Computed values

DFT (PBEsol) run on Ag2CO3 [C2/m, #12], on the lattice of Na2CO3 finished: lowest optical phonon frequency at Γ (imaginary shown as negative) = -194.4 cm⁻¹
DFT (PBEsol) run on In6P5As [P3m1, #156] finished: mean atomic volume = 25.8 A^3/atom
PW91 run on Heusler FeCo2Si, +1% biaxial strain in the (001) plane, other dimensions held finished: mean carrier speed at the Fermi energy = 2.486 10⁵ m/s, maximum atom-resolved spin moment = 2.670 Bohr magnetons; vs lab value: unstrained FeCo2Si (L2_1 full Heusler, Fm-3m): ordered moment 2.6 μB (for Fe, 300 K, XMCD at L2)
GFN1-xTB (tight binding) run on Nb2W2SSe7 [P3m1, #156], at 8 GPa finished: average DOS within approximately ±0.4 eV of the Fermi level = 0.563 states/eV per atom
DFT-LDA run on K2LiLuCl6 [R-3m, #166] finished: average electron effective mass = 0.62 m₀
revTPSS run on As, sheet finished: valence band maximum below the vacuum level = 4.35 eV
DFT (PBEsol) run on Cs2PbSnCl6 [P4/m] finished: average electron effective mass = 0.23 m₀
DFT (PBEsol) run on ScCu2InO4 [C2/m, #12], -1.5% biaxial strain in the (010) plane finished: average electron effective mass = 0.52 m₀
optB88-vdW run on A15 V3Ge [Pm-3n] finished: average DOS within approximately ±0.2 eV of the Fermi level = 1.458 states/eV per atom
r2SCAN+rVV10 run on Na9Pb4 [Cmcm, #63] finished: mean atomic volume = 28.6 A^3/atom
PBEsol+D3 run on GaAlS3 [Cm, #8] finished: average electron effective mass = 0.58 m₀
HSE06@PBE run on In3GaSe3S [P3m1] finished: calculated energy gap = 1.03 eV
r2SCAN+rVV10 run on tetragonal PbO (remark: without LO-TO splitting) finished: highest-frequency Γ mode without LO–TO splitting = 419 cm⁻¹
DFT (PBEsol) run on HfZr2TiO8 [C222, #21] finished: ε_s = 21.5
revPBE run on chalcopyrite LiInSe2 finished: mean atomic volume = 27.8 A^3/atom
PET-OMat-S (machine-learned potential) run on SnSi11 [P3m1, #156], -2.25% biaxial strain in the (0001) plane finished: mean atomic volume = 20.7 A^3/atom
DFT (PBE) run on Sn2SSe, 2D form (remark: doubtful: the k-points may have missed a band edge, or a crossing of bands) finished: CBM depth below vacuum = 3.15 eV
DFT (PBEsol) run on L12 AuCu3 [Pm-3m, #221], -0.8% biaxial strain in the (001) plane (remark: doubtful) finished: mean carrier speed at the Fermi energy = 8.202 10⁵ m/s
MACE-MPA-0 (machine-learned potential) run on Pd5Co3Ni2 [Cmmm, #65] (remark: without LO-TO splitting) finished: highest-frequency Γ mode without LO–TO splitting = 208 cm⁻¹
DFT (PBE) run on GeTi3O8 [C2, #5] finished: mean atomic volume = 23.9 A^3/atom
r2SCAN meta-GGA run on LiRuSn4 [I4/mcm, #140] finished: E_form = -0.23 eV per atom
DFT (PBE) run on ZrTaN2 [P-3m1] finished: average DOS within approximately ±0.2 eV of the Fermi level = 0.401 states/eV per atom, mean carrier speed at the Fermi energy = 4.974 10⁵ m/s
DFT (PBE) run on Ti4CrFe2Ir [R3m, #160] finished: E_form = -0.47 eV per atom
MACE-MPA-0 (machine-learned potential) run on Pb2BiTaO6 [Amm2, #38], -1% biaxial strain in the (001) plane finished: ΔE vs. the undeformed cell = 1.275 meV atom⁻¹, ⟨σ_∥⟩ (tension positive) = -1.163 GPa